- amorphous SiO₂ with 4.1×10¹⁴ OH/cm², reaction O-[C6H15Si]* + MoCl5 → O-MoCl4* + [C6H15Si]Cl at a full inhibitor layer of (tert-butyl)(dimethylamino)dimethylsilane (bound by SiMe2(tBu)(NMe2) + H* → SiC6H15* + C2H7N; 2.1 per nm²), less one molecule per cell,, surface cell area 1.45 nm², p = 10 Pa: transition-state theory on optB88-vdW//r2SCAN+rVV10 (remark: not checked against measurements; one patch of a glass that a learned potential made; the slab has a lower form; with estimated vibrations) log10(net TOF / s⁻¹) at 250 °C, without competing reactions -8.6, log10(net TOF / s⁻¹) at 400 °C, without competing reactions -6.8, log10(net TOF / s⁻¹) at 550 °C, without competing reactions -5.7
- one Ag atom on unsupported monolayer h-BN with a four-atom pore (one N and its three neighbours missing): r2SCAN+rVV10 (remark: not checked against measurements; leaving the opening costs more) energy barrier for passing through the monolayer from the landing site 0.04 eV
- clean amorphous InGaZnO₄ surface, etch step HF(g) → F (on 1 Zn) + H (on 1 O) (HF splitting its H-F bond, starting over Zn and O), 1.16 nm² supercell: r2SCAN+rVV10 (remark: one patch of a glass that a learned potential made) ZPE contribution to the adsorption energy of the unreacted adsorbed state 0.07 eV, ZPVE correction to ΔE_rxn (product relative to separated reactants) 0.10 eV
- adsorbed cyclo[CCHCHCHCH] on C54-phase TiSi₂(111) (Si termination): RPBE//rev-vdW-DF2 (remark: the same calculation in rev-vdW-DF2 missed its lab check; the surface itself rearranges) E_f (vs. CH₄(g), H₂(g)) 7.21 eV
- clean RuAl(110), surface Ru atom (bonded to H, 6 Al and 4 Ru, and to Al of the adsorbate; 0.1 Å above the adsorbate-free surface's top heavy atom; one of 2 alike) beside intact adsorbed AlH3(NMe3), at a coverage of 1.00/nm²: r2SCAN+rVV10 (remark: partly dissociated, with a bond stretched by over 18%) interatomic distance between bonded Ru and H atoms 1.66 Å, smallest bond length d(Ru–Al) 2.56 Å, largest bonded Ru–Al distance 2.69 Å, shortest Ru–Ru bond length 2.92 Å, maximum bond distance r_max(Ru–Ru) 3.09 Å, Ru(surface)-Al(adsorbate) bond distance 2.52 Å
- excess oxygen atom in a-Ta₃₆Si₁₄N₅₀, in one cell, at the highest saddle of the easiest endless path, with nearby atoms Si 1.80, Si 1.86, Ta 2.11, Ta 2.17 Å away, without zero-point energy: PBEsol on rescaled r2SCAN geometries (remark: not checked against measurements; for H in metallic glasses such barriers are mostly above the measured ones; a learned potential made the glass) permeation activation energy E_P per atom relative to O₂ gas in its triplet state -1.65 eV, diffusion energy barrier 2.81 eV
- SiH₃SiH₂* → SiH₃* + SiH₂* on Si-terminated NiSi₂(111): optB88-vdW//rev-vdW-DF2 (remark: the same calculation in rev-vdW-DF2 missed its lab check) transition-state energy relative to the adsorbed reactant 0.77 eV
- gas-phase dissociation Se(NMe2)(OH)⁻ → Se(OH) + NMe2⁻: ωB97M-V//ωB97X-D3(BJ) (remark: not checked against measurements) ΔE_diss(0 K) 1.96 eV
- adsorbed H₂O on clean NiAl(110), 1.08 intact molecules per nm²: vdW-DF2 shortest bond from adsorbate O to surface Al 2.15 Å
- the reaction SiH3OH* → SiH3* + OH* on Ru(0001): harmonic transition-state theory on RPBE//rev-vdW-DF2 (remark: it probably has a faster way to split; only an estimate, as no saddle converged; a reactant or product has no intact minimum) log10(k_rev/s⁻¹) at 300 °C, per site at unit coverages 7.1
- H-terminated Si(001)-(2×1) except at the reaction site, reaction Cl* + H* → HCl(g) (recombinative desorption) at the two atoms of one dimer (Si-Cl and C-H), 2.36 nm² supercell: r2SCAN+rVV10 d(Cl–H) at the TS (bond formed) 1.49 Å, R(C-H) in the transition-state geometry, bond broken 1.49 Å, R(Si-Cl) in the transition-state geometry, bond broken 3.48 Å, lower bound on the imaginary mode frequency at the first-order saddle point 571 cm^-1
- silicon (100) surface in the 2×1 reconstruction with one hydrogen atom bonded to each dimer atom, O atom (in O2S; bonded to S) of reacted SO2 (inserted into a surface Si-Si bond), at a coverage of 0.85/nm²: HSE06 ΔSCF on r2SCAN+rVV10 geometries (remark: not checked against measurements; other products may be lower) O 1s core-level shift with respect to S-bound O in gaseous SO₂ -4.72 eV
- single gas-phase pair of neutral Cu and In atoms, vs. E_cm, classical scattering on the repulsive part of V(r), lowest state found: scalar-relativistic MP2 (remark: not checked against measurements; less sure, as one determinant describes the pair poorly) σ_MT(E = 100 eV) 4.37 Å², σ_MT(E = 300 eV) 2.80 Å²
- alpha-Al₂O₃ in R3̄c, No. 167, substitutional As impurity at the O site, q = +5, As relaxed into a vacancy–As_i-like complex, phonon–electron scattering omitted, n_def = 1 × 10^20 cm^-3, directional avg.: PBEsol (partly with r2SCAN force constants) + T-matrix and Boltzmann transport (remark: the same calculation in r2SCAN missed its lab check on dopants that give free carriers; the defect's scattering is probably a little low; rough, as an atom is too loosely held to be harmonic) κ_L at 200 K 25.7 W/m·K, κ_L at 400 K 15.4 W/m·K, κ_L at 600 K 11.5 W/m·K
- Si(SiH₃)F₂ → Si(SiH₃)F + F (gas phase): ωB97M-V//ωB97X-D3(BJ) (remark: not checked against measurements) bond dissociation energy at 0 K 5.27 eV
- F on O's site in amorphous In-Ga-Zn oxide (In:Ga:Zn = 5:1:6), at an O site originally bonded to In at 2.14 Å, In at 2.20 Å, In at 2.21 Å: DD-PBE0 (remark: a learned potential made the glass; not checked against measurements; one site in one model) O-vacancy filling reaction energy vs. ½F₂ (q_empty = 0, q_filled = +1, E_F at CBM, favorable below zero) -4.02 eV, O-vacancy filling reaction energy vs. ½F₂ (q_empty = +2, q_filled = +1, E_F at CBM, favorable below zero) -4.31 eV
- MoSSe/MoSe₂ heterobilayer with AbA BaB stacking (MoSSe on top, S-Mo-Se from bottom to top), stacking sequence read from the bottom up, capital letters denote anions, lattice-matched by strain: HSE06 on r2SCAN+rVV10 geometries (remark: not checked against measurements) E_VBM(K) − E_vac (top side) -4.971 eV, VBM weight on layer 1 from the bottom 100 %, VBM weight on layer 2 from the bottom 0.00 %, E_C(K) − E_vac,top -3.808 eV, layer-projected weight of the conduction band minimum (CBM) on layer 1 from the bottom 0.00 %, layer-projected weight of the conduction band minimum (CBM) on layer 2 from the bottom 100 %
- aqueous [CrO(O2)2(H2O)], roughly pentagonal pyramidal, singlet, ligand bound by 4 O; ligand, in any protonation state: peroxide: ωB97M-V/SMD//B3LYP-D4 with no outer waters HOMO eigenvalue -9.949 eV, energy of the lowest unoccupied molecular orbital (which may be diffuse) -1.231 eV, implicit solvation energy -85.9 kJ/mol, molecular electric dipole moment 8.19 D
- amorphous 2:1:1 indium-gallium-zinc oxide, O atom (neighbours In at 2.09 Å (which has 6 O), In at 2.12 Å (4 O), In at 2.16 Å (5 O); 3.0 Å from the defect) at an O vacancy (charge +1; the missing O was bonded to 2 In and 1 Ga; nearest metals Ga at 1.8 Å, In at 2.1 Å, In at 2.4 Å, In at 2.8 Å and Ga at 3.4 Å): LAK on r2SCAN geometries (remark: not checked against measurements; a learned potential made the glass; this form is never the stable one in HSE06) isotropic hyperfine interaction constant of the ¹⁷O nucleus -47.2 MHz, ¹⁷O hyperfine principal value (smallest in magnitude) -36.2 MHz, ¹⁷O hyperfine principal value (intermediate in magnitude) -36.3 MHz, ¹⁷O hyperfine principal value (largest in magnitude) -69.2 MHz
- β-Si₃N₄(0001) surface with 6.0 NH₂/nm² and 6.0 NH/nm², reaction Ru(dmbd)(CO)3 → Ru(dmbd)(CO)2* + CO (neutral ligand's displacement; dmbd = 2,3-dimethylbutadiene), 1.50 nm² supercell: ωB97M-V//r2SCAN+rVV10 (remark: not checked against measurements) adsorption energy before reaction (negative if bound) -0.61 eV, energy of reaction between isolated reactants and isolated products 0.15 eV, reaction energy from separated reactants to adsorbed products, before desorption 0.01 eV, ΔE_des of the gaseous product 0.14 eV
- thermal atomic layer deposition of CoSi on the Co/Si-terminated (100) surface of CoSi by sequential exposure to Co(tmeda)Cl₂ and SiH₂Cl₂, doses: 10 Pa for 2 s then 100 Pa for 10 s, with 5 s purges, tmeda: tetramethylethylenediamine: a mean-field microkinetic model on optB88-vdW//rev-vdW-DF2 (worse than guessing on published processes) (remark: this model missed its lab check; growth from the precursor alone may be false; the precursor already loosens a ligand as it lands; the model has no sink for the precursor's carbon, so any that stays limits growth; some by-products' volatility is assumed; self-limited growth, off the film's composition) net areal density of Co atoms added per cycle at 200 °C 6.4 atoms/nm², net areal density of Si atoms added per cycle at 200 °C 12 atoms/nm²
- polar dissociation of an isolated ScH₂(OH) molecule to ScH₂⁺ and OH⁻ by electron impact: CCSD(T)//ωB97X-D3(BJ) (remark: not checked against measurements; a ground state's spin is unsure) thermodynamic threshold (T = 0 K) 10.78 eV
- a free-standing (001) film of 6 cation layers cut from polar orthorhombic (Pca21) ZrO2, polar axis c, with 4 H2O taken up on each face per 27 Å² cell, faces named by its polarization as cut: PBEsol on r2SCAN+rVV10 geometries (remark: not checked against measurements) ΔE_bulk of the parent phase relative to the m-phase (P21/c) 52.3 meV per cation
- gaseous ZrCp(NMe2)3, name: (cyclopentadienyl)tris(dimethylamido)zirconium: ωB97X-D3(BJ) ZPVE 9.007 eV
- gaseous CuCp2⁻, singlet, rearranged, anion of: bis(cyclopentadienyl)copper: ωB97X-D3(BJ) Cu-C distance (min.) 2.131 Å
- Ti6 cluster on Cu(111), most stable horizontal arrangement: r2SCAN+rVV10 d_min(Ti-Ti) in the cluster 2.40 Å, min. distance to a surface copper atom 2.40 Å, overall charge state of the cluster from Bader charge analysis 3.36 e, cluster net spin magnetic moment from Hirshfeld analysis 1.9 μB, binding energy of the cluster to the surface, relative to the free cluster in the same frozen geometry (positive if bound) 13.38 eV
- interstitial Ru in H-free amorphous SiOC at 9% C, charge state +2, E_F at midgap, averaged over the lowest-energy site of each cell: r2SCAN (remark: not checked against measurements; the glass is a bond-switching model) E_sol vs. bulk Ru 6.02 eV, E_sol (ref. free Ru atom) -0.25 eV
- LaPd2Si2 in I4/mmm: r2SCAN a 4.294 Å, lattice constant c 9.9238 Å; vs measured: a = 4.284, c = 9.862 Å (ThCr2Si2-type tetragonal, powder X-ray diffraction)
- amorphous 1:3:6 indium-gallium-zinc oxide, O atom (neighbours Zn at 1.94 Å (which has 4 O), Zn at 1.97 Å (5 O), Zn at 2.02 Å (4 O), In at 2.13 Å (4 O); 3.2 Å from the defect) at an O vacancy (charge +1; the missing O was bonded to 1 In, 1 Ga and 1 Zn; nearest metals In at 2.1 Å, Ga at 2.2 Å, Zn at 2.4 Å, Zn at 3.2 Å and Ga at 3.2 Å): LAK on r2SCAN geometries (remark: not checked against measurements; a learned potential made the glass; it may ionize in a larger cell; this form is never the stable one in HSE06) isotropic hyperfine interaction constant of the ¹⁷O nucleus -48.0 MHz, ¹⁷O hyperfine principal value (smallest in magnitude) -41.2 MHz, ¹⁷O hyperfine principal value (intermediate in magnitude) -41.4 MHz, ¹⁷O hyperfine principal value (largest in magnitude) -61.2 MHz
- gas-phase reaction Ru(PhEt)(cod) → Ru(PhEt) + cod, PhEt: ethylbenzene, cod: 1,5-cyclooctadiene: r2SCAN-D4//PBE0-D3(BJ) (remark: not checked against measurements) bond dissociation energy at 298 K (as an enthalpy) 379.4 kJ/mol
- MoSi₂(101̄1) surface reaction SiH₃F* → SiH₃* + F* (hexagonal crystal structure, Si-terminated slab): optB88-vdW//rev-vdW-DF2 (remark: not checked against measurements) surface reaction energy ΔE, each adsorbate in its own cell -0.55 eV
- N at the bcc Mo Σ9 (114)[11̄0] symmetric tilt GB, area per solute atom of 0.84 nm²: RPBE (remark: only its sign in r2SCAN was checked against measurements) Rice-Wang change in work of separation per solute atom, solute at its most stable site on either fracture surface (negative if embrittling) -0.78 eV